Computed values

Calculations on Ta2VGe6 [C222] with DFT (r2SCAN) yield a formation energy of -0.16 eV/atom.
With DFT (LDA), we obtain for Mg2PdH4 [I4/mmm] a volume of 8.6 Å³/atom.
With DFT (r2SCAN), we obtain for CsRbBr2F2 [I4mm] (remark: doubtful) a hole mass (harmonic mean over directions) of 2.533 m_e.
Calculations on Y2AgAu [Fm-3m] with DFT-PBEsol yield a bulk modulus of 86 GPa.
Calculations on YZrNi4Al2 [P-6m2] with DFT-PBEsol (remark: without LO-TO splitting) yield a highest zone-center phonon frequency of 351 cm-1.
With hybrid DFT (HSE06), we obtain for Mg3Pt2Au [P4/mmm] a lowest optical phonon at the zone centre (negative if imaginary) of 59.96 cm⁻¹.
Calculations on NbCoSi [P4/nmm] with hybrid DFT (HSE06) yield a bulk modulus of 237 GPa.
With hybrid DFT (HSE06), we obtain for RbIn2ClBr2 [I4/mmm] a calculated band gap of 2.52 eV.
With hybrid DFT (HSE06), we obtain for AgCuMgSiTe4 [I-4] a calculated band gap of 1.51 eV.
Calculations on AgZr6Al [P4/mmm] (on the lattice of MgZr6Al) with DFT-PBEsol yield a resistivity from phonons at 300 K (in the basal plane) of 64.99 μΩ cm, a resistivity from phonons at 300 K (along c) of 82.35 μΩ cm, an electron-phonon coupling constant λ of 0.609 and an electrons' mean free path at 300 K of 2.529 nm.
With hybrid DFT (HSE06), we obtain for HfScCo [Ima2] a volume of 18.1 Å³/atom.
Calculations on AgCu2AsS4 [Pmn21] with DFT-PBEsol yield a shear modulus (Hill average) of 27.47 GPa, a Young's modulus (Hill average) of 73.75 GPa, a highest zone-centre vibration of the computed cell of 358.1 cm⁻¹, a Poisson's ratio (Hill average) of 0.343, a longitudinal speed of sound in a polycrystal of 4.886 km/s and a transverse speed of sound in a polycrystal of 2.391 km/s.
Calculations on Mg4HgSe2Te3 [Imm2] with hybrid DFT (HSE06) yield a lowest optical phonon at the zone centre (negative if imaginary) of 25.60 cm⁻¹.
With PBEsol+DMFT, we obtain for Hf2VIrO8 [Cmm2] (on the lattice of Hf2NbIrO8) a largest lasting moment of a d shell in the paramagnet of 0.122 μB and a largest instantaneous moment of a d shell of 1.538 μB.
With EAM (force field), we obtain for Zr8FeNi3 [P422] a shear modulus (Hill average) of 36.33 GPa, a Young's modulus (Hill average) of 99.28 GPa, a highest zone-centre vibration of the computed cell of 263.5 cm⁻¹, a Poisson's ratio (Hill average) of 0.366, a longitudinal speed of sound in a polycrystal of 4.806 km/s and a transverse speed of sound in a polycrystal of 2.208 km/s.
Calculations on WAg5 [R32] with DFT-PBEsol yield a bulk modulus of 152 GPa.
With hybrid DFT (HSE06), we obtain for Zr3CN [R32] a calculated band gap of 0.00 eV.
With rVV10, we obtain for Ga2Se2Te [R3m] a lowest optical phonon at the zone centre (negative if imaginary) of -70.79 cm⁻¹.
Calculations on Cd5S4Se [Cm] with DFT (r2SCAN) yield a mean electron effective mass of 0.14 m_e.
Calculations on Cr6AlSi [P4/mmm] with optB88-vdW (remark: doubtful) yield a density of states within about 0.2 eV of the Fermi level of 0.652 states/eV per atom, a spin polarisation near the Fermi level of -37.51 % and a largest spin moment on one atom of 1.708 μB.
With DFT (LDA), we obtain for SrAgO2 [P4/mmm] a volume of 14.0 Å³/atom.
With DFT-PBEsol, we obtain for NbWSiC3 [P3m1] a lowest optical phonon at the zone centre (negative if imaginary) of 81.58 cm⁻¹.
With hybrid DFT (HSE06), we obtain for Sn2PbS2I2 [C2/m] a volume of 36.3 Å³/atom.
With DFT-PBEsol, we obtain for Rb3Cr3Te5S [Cm] a net magnetic moment of 0.75 μB/atom.
Calculations on BaZn2GeSi [I4mm] with DFT (LDA) yield a volume of 19.7 Å³/atom.
As measured, unstrained NaBO2 (R-3c) has a volume of 11.08 Å³/atom (diffraction). With DFT (LDA), we obtain for sodium metaborate [Cmc21] (-1.5% uniaxial strain along [010]) (remark: doubtful: it relaxed to a cell whose proportions differ from the given one's by over 8%) a volume of 12.1 Å³/atom.
Calculations on Ag2CdSnSe3S [Pm] with DFT-PBEsol yield a volume of 26.4 Å³/atom.
With DFT-PBEsol, we obtain for HfRh2Pt [P4/mmm] a lowest optical phonon at the zone centre (negative if imaginary) of 124.4 cm⁻¹.
With optB86b-vdW, we obtain for Nb2MoO8 [P1] (remark: doubtful: it includes the strain energy of another functional's geometry) a formation energy of -2.59 eV/atom.
With hybrid DFT (HSE06), we obtain for MgScSi2 [P4/mmm] a bulk modulus of 84 GPa.
With DFT (LDA), we obtain for Ba4As5P7 [P1] (remark: doubtful: it includes the strain energy of another functional's geometry) an energy of mixing from BaP3 and BaAs3 in the P21/c structure of 19.58 meV/atom.
Calculations on SrCu2GeP [I4mm] (on the lattice of SrPd2GeP) with DFT (LDA) yield a density of states within about 0.2 eV of the Fermi level of 0.277 states/eV per atom.